Computed values

crystal & space group & system & theory & remark & highest phonon wavenumber at q = 0 (without LO–TO splitting) [cm⁻¹] & experiment \\
\hline
Al$_{4}$As$_{3}$Sb & Pmm2 & - & r2SCAN meta-GGA & without LO-TO splitting & 380 & - \\
Ge$_{3}$As$_{4}$ & I$\bar{4}$3d & +1.6% biaxial strain in the (001) plane, other dimensions held & SevenNet-l3i5+D3(BJ) (machine-learned potential) & without LO-TO splitting & 233 & - \\
AgBiO$_{2}$ & P4mm & - & GGA-PBE & without LO-TO splitting & 359 & - \\
Li$_{2}$O & Fm$\bar{3}$m & - & GGA-PBEsol & without LO-TO splitting & 539 & highest zone-centre phonon = 520 cm⁻¹ (antifluorite, powder, Raman spectroscopy) \\
ZnCuO$_{2}$ & P4/mmm & - & MACE-MPA-0 (machine-learned potential) & without LO-TO splitting & 379 & - \\
AgCrTe2 & R3m & +2% biaxial strain in the (0001) plane & GGA-PBE & without LO-TO splitting & 209 & - \\
RbMg$_{2}$AsS & I$\bar{4}$m2 & - & GGA-PBE & without LO-TO splitting & 397 & - \\
B2 RuSi & - & -4.5% uniaxial strain along [001] & GGA-PBEsol & without LO-TO splitting & 262 & - \\
rock-salt ScN & - & +1.5% shear strain between [001] and [110] & GGA-PBE & without LO-TO splitting & 286 & ScN (Fm-3m): highest zone-centre phonon = 340.7 cm⁻¹ (film, spectroscopic ellipsometry) \\
ZrNbN$_{2}$ & P$\bar{6}$m2 & -1.5% biaxial strain in the (0001) plane & SevenNet-l3i5 (machine-learned potential) & without LO-TO splitting & 760 & - \\
HgZn3S4 & P3m1 & - & GGA-PBEsol & without LO-TO splitting & 338 & - \\
epsilon-FeSi & P2$_{1}$3 & - & vdW-DF2 & without LO-TO splitting & 444 & highest zone-centre phonon = 466 cm⁻¹ (cubic, single crystal, 20 K, infrared reflectivity with Kramers-Kronig analysis) \\